First-principles data

With SevenNet-l3i5+D3(BJ) (machine-learned potential), we obtain for hexagonal Be2 Cl1 N2 Y1 (P-6m2, #187) (remark: without LO-TO splitting) a maximum zone-center phonon frequency (no LO-TO splitting) of 732 cm⁻¹.
Measurements on Sn (diamond cubic (alpha-Sn), Fd-3m) find a highest zone-centre phonon of 198 cm⁻¹ (film, 300 K, Raman spectroscopy). With DFT-PBEsol, we obtain for α-Sn (Fd-3m, #227) (remark: without LO-TO splitting) a maximum zone-center phonon frequency (no LO-TO splitting) of 183 cm⁻¹.
Calculations on alpha-quartz BeF2 (P3121) with DFT-PBE (remark: without LO-TO splitting) yield a maximum zone-center phonon frequency (no LO-TO splitting) of 840 cm⁻¹.
With PET-OMat-S (machine-learned potential), we obtain for tetragonal B1 Cl1 Cu4 N2 (P4/mmm, #123) (remark: without LO-TO splitting) a maximum zone-center phonon frequency (no LO-TO splitting) of 1426 cm⁻¹.
Calculations on rhombohedral N8 Si5 Zr1 (R-3m, #166) with GFN1-xTB (tight binding) (remark: without LO-TO splitting) yield a maximum zone-center phonon frequency (no LO-TO splitting) of 757 cm⁻¹.
With PET-MAD-S 1.6 (machine-learned potential), we obtain for GaAl2As3 (P3m1) (remark: without LO-TO splitting) a maximum zone-center phonon frequency (no LO-TO splitting) of 378 cm⁻¹.
Calculations on Li3LaPBi (P3m1) with DFT-PBE (remark: without LO-TO splitting) yield a maximum zone-center phonon frequency (no LO-TO splitting) of 405 cm⁻¹.
Calculations on tetragonal Ge1 Hf1 O8 Sn1 Zr1 (I-4, #82) with SevenNet-0+D3(BJ) (machine-learned potential) (remark: without LO-TO splitting) yield a maximum zone-center phonon frequency (no LO-TO splitting) of 713 cm⁻¹.